stumpflite (PtSb)
functional: the RPA on formation and cohesion (on PBE's orbitals)
formation energy by the RPA: -0.41 eV per atom
experiment: formation enthalpy -105 kJ/mol (298.15 K, direct synthesis calorimetry)

Pd6In2B [#225]
functional: the RPA on formation and cohesion (on PBEsol's orbitals)
remark: from fcc In
formation energy by the RPA: -0.55 eV per atom

NiSi2 [Fm-3m]
functional: the RPA on formation and cohesion (on PBEsol's orbitals)
formation energy by the RPA: -0.25 eV per atom
experiment: formation enthalpy -20.85 kcal/mol (298 K)

BaPtSi3 [I4mm]
functional: the RPA on formation and cohesion (on PBEsol's orbitals)
formation energy by the RPA: -0.62 eV per atom

CsTlO2 [#166]
functional: the RPA on formation and cohesion (on PBEsol's orbitals)
formation energy by the RPA: -1.08 eV per atom
cohesive energy by the RPA: 2.98 eV per atom

Ca2Pt2Cd [#71]
functional: the RPA on formation and cohesion (on PBEsol's orbitals)
formation energy by the RPA: -0.80 eV per atom

BeBP2 [#122]
functional: the RPA on formation and cohesion (on PBEsol's orbitals)
formation energy by the RPA: -0.18 eV per atom
cohesive energy by the RPA: 4.03 eV per atom

LiScZrO4 [#13]
functional: the RPA on formation and cohesion (on PBEsol's orbitals)
remark: from hcp Zr
formation energy by the RPA: -3.38 eV per atom